First-principles data

| formula | symmetry | system | experimental value | functional | result |
|---|---|---|---|---|---|
| KSnP | P6₃mc | - | - | DFT-HSE06 | theoretical E_g 1.54 eV |
| fcc Ir | Fm3̄m | biaxially strained by -3% in the (001) plane | unstrained Ir (Fm-3m): volume = 14.15 Å³/atom (diffraction) | DFT-r2SCAN | volume 13.7 Å³/atom |
| zinc-blende ZnSe | F4̄3m | biaxially strained by +2% in the (110) plane | unstrained ZnSe (F-43m): shear modulus = 28.5 GPa (polycrystal); unstrained ZnSe (cubic, F-43m): Young's modulus = 67.2 GPa; unstrained ZnSe (sphalerite, F-43m): Poisson's ratio = 0.28 (CVD material) | DFT-PBEsol | G_Hill 28.53 GPa; Young's modulus (Voigt–Reuss–Hill average) 73.65 GPa; strain energy per atom 5.771 meV per atom; average in-plane stress (tensile positive) 2.313 GPa; Poisson's ratio (Voigt–Reuss–Hill average) 0.291 |
| TiAl₂ | Fm3̄m | - | TiAl2 (Cmmm): volume = 16.09 Å³/atom (diffraction) | DFT-PBEsol | volume 19.3 Å³/atom |
| HfWN₂ | P6̄m2 | - | - | DFT-r2SCAN | softest optical mode frequency at q = 0 (negative if unstable) 126.2 cm^-1 |
| ZnTe | F4̄3m | +1% uniaxial deformation along [111] | unstrained ZnTe (F-43m): electron mass = 0.13 m_e | vdW-DF-C09 | electron effective mass m* 0.08 m_0 |
| bcc Ta | - | biaxially strained by -0.5% in the (001) plane | unstrained Ta (Im-3m): resistivity = 12.5 μΩ cm, resistivity = 12.45 μΩ cm (293 K), electron–phonon coupling constant = 0.69 (empirical, from tunnelling or Tc measurements) | DFT-PBEsol | phonon-limited in-plane resistivity ρ_ab at 300 K 12.19 μΩ-cm; phonon-limited resistivity along the c axis at 300 K 12.47 μΩ-cm; λ_e-ph 0.934; electronic mean free path at T = 300 K 3.739 nm |
| Hf2Ge | I4/mcm | at 3 GPa | Hf2Ge (CuAl2 type, I4/mcm) at ambient pressure: a = 6.574, c = 5.361 Å | DFT-PBEsol | lattice parameter a 6.501 Å; lattice constant c 5.227 Å; mass per unit volume 12.92 g/cm^3; mean distance to the closest neighbouring atom 2.726 Å; shortest Hf nearest-neighbour distance 2.783 Å; d_max from Hf to its first coordination shell 3.475 Å |